DFT results

| formula | symmetry | case | experiment | method | remark | result |
|---|---|---|---|---|---|---|
| Co5Ga4Al (110) | P4/mmm, #123 | 8.0 Å slab | - | DFT (LDA) | - | electronic density of states near the Fermi level (within about 0.2 eV) 0.802 states/eV per atom |
| Sr2MnFeO6 | P4/mmm, #123 | neutral v(Sr), 40 atoms/cell | - | DFT-PBEsol | - | electronic density of states near the Fermi level (within about 0.4 eV) 0.408 states/eV per atom; degree of spin polarisation around E_F 42.21 %; total spin magnetic moment of the cell 25.28 μ_B; maximum atom-resolved spin moment 2.586 μ_B |
| Ba3SiCl2 | Immm, #71 | - | - | DFT-PBEsol | - | atomic volume 34.1 Å^3/atom |
| Ti5Nb3C2N6 | Pm, #6 | Sn(Nb) (next to 1 C and 5 N), 1 of 6 replaced | - | DFT-HSE06 | - | electronic density of states near the Fermi level (within about 0.4 eV) 0.318 states/eV per atom |
| MgCuSb | Cmc21, #36 | - | - | r2SCAN+D4+SOC | - | electronic density of states near the Fermi level (within about 0.4 eV) 0.117 states/eV per atom |
| Pb4SnS5 (100) | I4/m, #87 | 13.9 Å slab | - | PET-OMat-S (machine-learned potential) | - | surface formation energy 0.26 J/m^2 |
| BaNiGe | Pnma | (100) surface, 8.8 Å film | - | DFT-HSE06 | - | electronic density of states near the Fermi level (within about 0.2 eV) 0.598 states/eV per atom |
| NiAs-type BaO (10-10) | - | 13.0 Å slab | BaO (Fm-3m): electron affinity 1 eV (single crystal, approximate value, optical) | DFT-PBEsol | - | electron affinity 0.80 eV |
| wolframite-type MgMoO4 | - | Ag(Mg), 1 of 4 replaced | undoped MgMoO4 (C2/m): band gap 4.97 eV (single crystal, optical absorption edge) | DD-r2SCANH | doubtful | theoretical maximum bandgap in the neighbourhood of the Fermi energy 1.637 eV; theoretical ε(lowest unoccupied) − ε(highest occupied) 1.637 eV |
| MnFe2Ni3 (100) | C2/m, #12 | 3.7 Å slab | - | DFT-PBEsol | - | surface formation energy 2.85 J/m^2 |
| Pt5Ag6 (100) | C2/m, #12 | 9.1 Å slab | - | DFT-PBEsol | - | theoretical band gap 0.00 eV |
| Hf6CuZn5 | C2/m | - | - | DFT-r2SCAN | - | unit-cell parameter a 8.017 Å; cell parameter along the b axis 13.87 Å; c-axis lattice parameter 4.622 Å |